Computed values

Task: estimate the DFT (PBEsol) result for neutral V_{Zn} in tetragonal Cu₉ZnGa₂ (space group P4/mmm, #123) (vs. pure elements, 48 atoms/cell).
Answer: formation energy 1.5 eV

Q: What does MS1 give for a (010) slab of monoclinic TaV₅C₆ (space group C2/m, #12) (film thickness 4.4 Å)?
A: The calculated band gap is 0.0 eV.

Task: estimate the PET-OMat-S (machine-learned potential) result for trigonal Mo₃Co₂NiSi₃ (space group P3m1, #156).
Answer: lowest optical phonon at the zone centre (negative if imaginary) 75.34 cm⁻¹

Q: What does hybrid DFT (HSE06) give for tetragonal AgCuHgGeTe₄ (space group I4̄, #82)?
A: The calculated widest gap near the Fermi level is 0.311 eV and the calculated gap between filled and empty levels is 0.311 eV.

Measurements on BaMgGe (P4/nmm) find a volume of 28.42 Å³/atom (diffraction).
Q: What does DFT (PBEsol) give for BaMgGe (space group Pnma)?
A: The volume is 27 Å³ per atom.

Task: estimate the DFT (PBEsol) result for the (010) surface of PtNi2Cu3 (space group Cm) (3.9 Å film) (remark: doubtful).
Answer: spin polarisation near the Fermi level -46.10 %

Q: What does hybrid DFT (HSE06) give for monoclinic NbWPd₂Si₂ (space group P2₁/m, #11)?
A: The density of states within about 0.4 eV of the Fermi level is 0.318 states/eV per atom.

Q: What does DFT (r2SCAN) give for F substituting for O in anti-CdI2-type Ti2O (space group P-3m1) (1 in 9)?
A: The substitution energy is 2.1 eV.